First-principles data

Calculations on Ta$_2$AsP (Imm2, #44) ([010] axis strained uniaxially by +3%) with MACE-MPA-0 (machine-learned potential) yield an energy difference ΔE with respect to the unstrained lattice of 12.12 meV per atom and a uniaxial stress (tension positive) of 7.918 GPa.
With PBE+D3(BJ), we obtain for TiPtSe$_2$Te$_2$ (Pm, #6) (remark: doubtful) an average DOS within approximately ±0.2 eV of the Fermi level of 0.206 states/eV per atom.
With DFT-PBE, we obtain for AuCrS2 (R-3m) (remark: not the ground state; doubtful) an average DOS within approximately ±0.2 eV of the Fermi level of 0.159 states/eV per atom and a spin polarization P close to the Fermi level of 94.78 %.
With DFT (LDA), we obtain for Sc2In2GaN5 (R3m) (+1.5% biaxial strain in the (0001) plane) a strain perpendicular to the (0001) plane of -0.837 %.
With DFT-r2SCAN, we obtain for TiTa7Al2C6 (P3m1) (-0.5% biaxial strain in the (0001) plane) a strain perpendicular to the (0001) plane of 0.356 %.
With MACE-MPA-0 (machine-learned potential), we obtain for SiC (F$\bar{4}$3m, #216) (fixed GeC cell) a B$_0$ of 99 GPa. When unstrained SiC (β (cubic), F-43m) is measured, the bulk modulus is 210 GPa.
With AM05, we obtain for InGa$_4$As$_5$ (Imm2, #44) (+2% equibiaxial strain in (001), other strain components zero) an energy difference ΔE with respect to the unstrained lattice of 8.134 meV per atom and a mean in-plane stress (negative in compression) of 2.537 GPa.
With DFT-PBEsol, we obtain for MnHgSSe (P3m1, #156) a magnetic moment per atom of 1.24 μ_B/atom.
With PET-MAD-S 1.6 (machine-learned potential), we obtain for Bi$_2$Sb$_2$SeTe$_5$ (Pm, #6) a mean atomic volume of 34.2 Å3/atom.
Calculations on PbBi$_2$HfO$_6$ (Pmm2, #25) with DFT-HSE06 yield a calculated lowest direct bandgap of 2.221 eV.
Calculations on CrGe$_2$S$_3$ (Immm, #71) with DFT-PBEsol yield a magnetic moment per atom of 0.67 μ_B/atom.
With DFT-PBEsol, we obtain for GeSiCSn (P3m1) a mean atomic volume of 18.3 Å3/atom.
With DFT-r2SCAN, we obtain for Ta$_3$BiN$_4$O$_4$ (Cm, #8) an average of the 6 shortest interatomic distances from the Bi site of 2.144 angstrom.
With PET-OMat-S (machine-learned potential), we obtain for In$_2$GaAlSb$_4$ (Cm, #8) a VRH shear modulus G of 22.10 GPa, an E$_{VRH}$ of 56.10 GPa, a ν$_H$ of 0.269, an empirically estimated Vickers hardness of 3.338 GPa, an aggregate compressional wave velocity V$_P$ of 3.708 km/s and a polycrystalline transverse sound velocity of 2.084 km/s.
With DFT-PBEsol, we obtain for MnP-type NiGe ([100] axis strained uniaxially by +2.4%) a distance from Ge to its farthest first-shell neighbor of 2.485 angstrom and a mean ε$_{trans}$ of -0.911 %.
Calculations on Pt$_2$NCl (P$\bar{4}$m2, #115) (biaxially strained by +0.8% in the (001) plane) with PET-OMat-S (machine-learned potential) yield a mean atomic volume of 15.9 Å3/atom.
With PET-OMat-S (machine-learned potential), we obtain for In$_6$AsSb$_5$ (P3m1, #156) (biaxially strained by +1% in the (0001) plane) a mean atomic volume of 35.9 Å3/atom.
Calculations on 2H-CuAlO$_2$ (P6$_3$/mmc, #194) (at a pressure of 10 GPa) with DFT-PBEsol yield a static dielectric constant ε$_0$ of 9.5. Experiment gives CuAlO2 (R-3m) at ambient pressure a static permittivity of 5.5 (single crystal, along c, polarized infrared reflectance).
Calculations on PtAuIn$_4$ (R$\bar{3}$m, #166) with DFT-PBEsol yield a mean atomic volume of 22.3 Å3/atom.
Calculations on AuNi6Al (P4/mmm) with EAM (force field) yield a B$_0$ of 125 GPa.
Calculations on Hf$_3$TiN$_4$ (Pm$\bar{3}$m, #221) (+3% equibiaxial strain in (001), other strain components zero) with optB88-vdW yield an average DOS within approximately ±0.2 eV of the Fermi level of 0.424 states/eV per atom.
Calculations on CsCl-type TiFe with DFT-PBE (remark: without LO-TO splitting) yield a top zone-centre optical mode of 243 1/cm.
With LDA+SOC, we obtain for Lu$_2$Bi$_2$AsCl (P3m1, #156) (fixed Y$_2$Bi$_2$AsCl cell) an average DOS within approximately ±0.4 eV of the Fermi level of 0.678 states/eV per atom.
With WC, we obtain for Mn2TiO4 (Fd-3m) (on the lattice of Fe2TiO4) an average DOS within approximately ±0.4 eV of the Fermi level of 0.208 states/eV per atom, a spin polarization P close to the Fermi level of 16.71 % and a maximum local spin moment of 4.291 Bohr magnetons. Experimentally, unstrained Mn2TiO4 (α, P4122) has an ordered moment of 4.8 μB (for Mn, Mn II and Mn III sites, neutron diffraction).